DFT results

formula & symmetry & case & method & remark & result & expt. \\
\hline
3C-SiC & - & +1.5% axial strain along [110] at fixed cross-section & GFN1-xTB (tight binding) & doubtful: the result may have an error that comes from the set-up or the analysis & electron effective mass 0.43 mₑ & unstrained SiC (zincblende, F-43m): electron mass = 0.31 m_e \\
monoclinic Al$_4$P$_2$AsSb & Cm & +1.5% uniaxial deformation along [010] & PBE+D3 & - & calculated energy band gap 0.91 eV & - \\
CdCl2-type CoCl$_2$ & - & +1.6% axial strain along [11-20] at fixed cross-section & HSE06 & - & maximum spin magnetic moment on a single atom 2.691 Bohr magnetons & unstrained CoCl2 (rhombohedral, R-3m): ordered moment = 3.1 μB (for Co, neutron diffraction) \\
IrO2 & P42/mnm & +1.5% biaxial strain in the (110) plane, other dimensions held & PBE & without LO-TO splitting & ω$_{max}$(Γ) 689 cm-1 & unstrained IrO2 (rutile, P42/mnm): highest zone-centre phonon = 752 cm⁻¹ (A1g, highest of Raman-active modes only, Raman scattering) \\
tetragonal Ba$_2$HfPbO$_6$ & P4/mmm & - & MACE-MPA-0 (machine-learned potential) & - & mean atomic volume 15.6 Å³ per atom & - \\
chair graphane (CH) & - & strained +1.5% in shear between [11-20] and [1-100] & PBE+D3(BJ) & - & strain energy 1.133 meV/atom; tangential stress 3.809 GPa & - \\
orthorhombic CoCu$_3$ & Cmmm & +3% uniaxial deformation along [100] & PBEsol & - & lattice parameter a 5.205 Å; lattice parameter b 7.037 Å; unit cell dimension c 2.458 Å; crystallographic density D$_x$ 9.206 g/cm³; mean nearest-neighbour distance 2.458 Å; minimum distance from Cu to its nearest neighbors 2.458 Å & - \\
2H-WSe2 & P63/mmc & +1% biaxial strain in the (0001) plane, other dimensions held & PBE+D3(BJ) & - & harmonic average of the effective mass of holes over crystal directions 0.794 mₑ; strain energy 2.778 meV/atom; mean in-plane stress σ$_∥$ (positive = tensile) 2.280 GPa & WSe2 (1H monolayer, P63/mmc): hole mass = 0.42 m_e (monolayer, doped, scanning SET compressibility) \\
cubic Ca$_3$Pb & Pm-3m & - & r2SCAN & doubtful & near-Fermi-level density of states (DOS, window half-width ≈ 0.2 eV) 0.142 states/eV per atom & - \\
hexagonal WP & P6$_3$/mmc & under 10 GPa pressure & PET-OMat-S (machine-learned potential) & - & mean atomic volume 14.0 Å³ per atom & WP (Pnma) at ambient pressure: volume = 14.39 Å³/atom (diffraction) \\
orthorhombic TaWMo$_2$S$_8$ & Imm2 & (010)-plane biaxial strain: +3.6% & r²SCAN+D3(BJ) & - & mean atomic volume 19.4 Å³ per atom & - \\
rhombohedral LiPtF$_6$ & R-3 & (0001)-plane biaxial strain: -0.75% & PBEsol & - & lattice parameter a 4.974 Å; unit cell dimension c 13.56 Å; crystallographic density D$_x$ 5.418 g/cm³; mean nearest-neighbour distance 1.917 Å; minimum distance from Pt to its nearest neighbors 1.905 Å; largest Pt–ligand distance in the first coordination shell 1.905 Å & unstrained LiPtF6 (R-3): a = 4.975 Å (single crystal, 100 K, single-crystal X-ray diffraction) \\
monoclinic ordered Ge$_{0.5}$Si$_{0.5}$O$_2$ & C2 & - & GLLB-SC & doubtful & harmonic average of the effective mass of holes over crystal directions 4.597 mₑ & - \\
tetragonal PbSrGe$_2$O$_6$ & P4/mmm & - & SevenNet-0 (machine-learned potential) & - & Voigt–Reuss–Hill shear modulus 95.28 GPa; aggregate Young's modulus Y (VRH) 237.4 GPa; elastic tensor component C$_{11}$ 249.6 GPa; elastic tensor component C$_{12}$ 107.8 GPa; elastic tensor component C$_{13}$ 108.8 GPa; elastic tensor component C$_{33}$ 251.0 GPa & - \\
Bi-IV & Cmce & +1% biaxial strain in the (001) plane, other dimensions held & optB88-vdW & - & near-Fermi-level density of states (DOS, window half-width ≈ 0.2 eV) 0.523 states/eV per atom & - \\
tetragonal BaSrTi$_2$O$_6$ & P4/mmm & (110) biaxial strain, ε$_∥$ = -3%, ε$_⊥$ = 0 & rigid-ion Morse (force field) & - & strain energy 30.83 meV/atom; mean in-plane stress σ$_∥$ (positive = tensile) -14.24 GPa & - \\